Crystal; Space group; Case; Method; Remark; Result; experiment
trigonal BaGa₂H₂; P-3m1; +3% axial strain in the [0001] direction; DFT-PBEsol; -; atomic volume 17.2 Å^3/atom; unstrained BaGa2H2 (P-3m1): volume 17.40 Å³/atom (diffraction)
monoclinic ordered Ga₀.₈Al₀.₂As₀.₂P₀.₂Sb₀.₆; Cm; -; DFT-r2SCAN; -; atomic volume 25.7 Å^3/atom; -
10H-carborundum; P3m1; -1% axial strain in the [1-100] direction; PET-OMAD-S (machine-learned potential); -; atomic volume 10.3 Å^3/atom; unstrained SiC (P3m1): volume 10.34 Å³/atom (diffraction)
hexagonal dicobalt silicide (Co₂Si); P6₃/mmc; at 3 GPa; DFT-PBE; -; atomic volume 10.6 Å^3/atom; Co2Si (Pnma) at ambient pressure: volume 10.89 Å³/atom (diffraction)
HfCl4; C2/c; -; PBE+D3(BJ); -; "calculated density 3.871 g/cm³; mean NN distance 2.384 Å; cell length a 12.04 Å; lattice parameter c 6.229 Å; conventional unit-cell parameter β 90.24 degrees; mean bond length between the Hf site and its 6 nearest neighbours 2.485 Å"; HfCl4 (P2/c): density 3.9 g/cm³
trigonal ordered Ga₀.₅In₀.₅N; P3m1; -; DFT-HSE06; -; calculated lowest direct bandgap 1.266 eV; Ga0.5In0.5N (alloy, wurtzite, P63mc): band gap 1.75 eV (film, 295 K, optical absorption)
rhombohedral Sn₂SO₃; R-3m; -; DFT-r2SCAN; -; E_form -1.36 eV per atom; -
orthorhombic ordered GaP₀.₇₅As₀.₂₅; Amm2; -; DFT (LDA); -; lowest optical phonon frequency at Γ (imaginary shown as negative) 64.89 cm-1; -
KNbO3; Pm-3m; +2.25% shear strain between [001] and [110]; GW (G0W0@PBE); -; calculated lowest direct bandgap 3.119 eV; -
orthorhombic lanthanum manganese oxide; -; (001) biaxial strain, ε = -0.8%; DFT-PBEsol; -; "density of states within about 0.4 eV of the Fermi energy 0.236 states/eV per atom; electron spin polarization in an energy window around EF -5.39 %; largest local magnetic moment (spin contribution) 3.054 μB; E(ε) − E(0) 1.022 meV atom⁻¹; avg. in-plane stress (+ = tension) -1.481 GPa"; unstrained LaMnO3 (Pnma): ordered moment 3.7 μB (for Mn)
In2SeS; Cm; -; PET-OMat-S (machine-learned potential); doubtful: it includes the strain energy of another functional's geometry; energy relative to the Cm ordering with 39% unlike pairs 3.653 meV atom⁻¹; -
anatase-type SnO2; I41/amd; +3% uniaxial strain along [001], other dimensions held; DFT (LDA); -; ε(0) 9.5; unstrained SnO2 (P42/mnm): static permittivity 9 (ceramic)
hexagonal CuCo₂Ni; P-6m2; -; EAM (force field); -; "VRH shear modulus G 65.93 GPa; Hill Young's modulus EH 173.6 GPa; C11 262.8 GPa; C12 135.1 GPa; C13 85.27 GPa; C33 282.8 GPa"; -
rhombohedral ScBiAl₂O₆; R3; -; WC; -; calculated lowest direct bandgap 2.845 eV; -
monoclinic PtPdNi₂; Cm; ferromagnetic (100) planes stacked antiferromagnetically; DFT-PBEsol; -; "calculated density 13.76 g/cm³; mean NN distance 2.522 Å"; -
trigonal ordered W₀.₅Mo₀.₅SSe; P3m1; -; SevenNet-l3i5+D3(BJ) (machine-learned potential); -; lowest optical phonon frequency at Γ (imaginary shown as negative) 20.95 cm-1; -
trigonal Mg₄MnO₅; P3m1; -; DFT-r2SCAN; -; largest local magnetic moment (spin contribution) 4.470 μB; -
trigonal Ga₂CO; P3m1; -; DFT-PBE; -; atomic volume 12.8 Å^3/atom; -
TaVN2; P-6; -; rev-vdW-DF2; -; atomic volume 10.3 Å^3/atom; -
tetragonal Zr₂CN; P4/mmm; +0.75% axial strain in the [100] direction; vdW-DF-cx; -; atomic volume 12.4 Å^3/atom; -
L12 Pt3Ag; Pm-3m; -; PET-MAD-S 1.6 (machine-learned potential); -; B0 197 GPa; -
YVO3; Pm-3m; -; DFT-PBEsol; -; calculated E_gap 0.00 eV; YVO3 (perovskite, Pnma): band gap 1.7 eV (single crystal, RIXS at O K edge)
rutile-type iridium dioxide; -; -; DFT-PBEsol; -; E_form -0.88 eV per atom; formation enthalpy -249.4 kJ/mol (tetragonal, 298 K)
cubic BeLa₃PS₄; P-43m; +2% (001) biaxial strain, out-of-plane dimension fixed; PET-OMAD-S (machine-learned potential); -; "E(ε) − E(0) 9.721 meV atom⁻¹; avg. in-plane stress (+ = tension) 2.996 GPa"; -
monoclinic Mg₅ZnS₅Se; P2; -; PET-OMAD-S (machine-learned potential); -; lowest optical phonon frequency at Γ (imaginary shown as negative) 75.53 cm-1; -
orthorhombic Fe₃Pt₄Ni₅; Pmmm; +1.2% axial strain in the [001] direction; EAM (force field); -; "E(ε) − E(0) 0.441 meV atom⁻¹; longitudinal stress in uniaxial tension (+) or compression (−) 1.012 GPa"; -
orthorhombic nickel digermanide (NiGe₂); Cmce; (001) biaxial strain, ε = +2%; vdW-DF-cx; -; "density of states within about 0.4 eV of the Fermi energy 0.389 states/eV per atom; avg. in-plane stress (+ = tension) 4.304 GPa"; -
cubic caesium lead iodide (CsPbI₃); Pm-3m; keeping the CsPbBr₃ lattice; DFT-r2SCAN; -; electron band mass 0.11 mₑ; -
anatase (titania); -; at 10 GPa; Buckingham (force field); -; atomic volume 10.7 Å^3/atom; TiO2 (I41/amd) at ambient pressure: volume 11.36 Å³/atom (diffraction)
tetragonal RhNiAl₂; P4/mmm; +2.4% uniaxial deformation along [001], cell otherwise fixed; DFT-PBE; -; lowest optical phonon frequency at Γ (imaginary shown as negative) 135.3 cm-1; -
In2GaAlN4; P3m1; -; DFT-PBE; -; B0 146 GPa; -
orthorhombic ferrous sulphate (FeSO₄); Pnma; +1% axial strain in the [001] direction; DFT-PBEsol; -; atomic volume 11.7 Å^3/atom; unstrained FeSO4 (Pnma): volume 11.81 Å³/atom (293 K, diffraction)